CdRh2O4 (Fd-3m): theory against experiment

Lattice constant a: calculated: PBE 8.892 Å; r2SCAN 8.815 Å; PBEsol 8.768 Å | lab: 8.781 Å (spinel); 8.73 Å (powder, diffraction); 8.722 Å (powder, experimental value quoted from earlier work)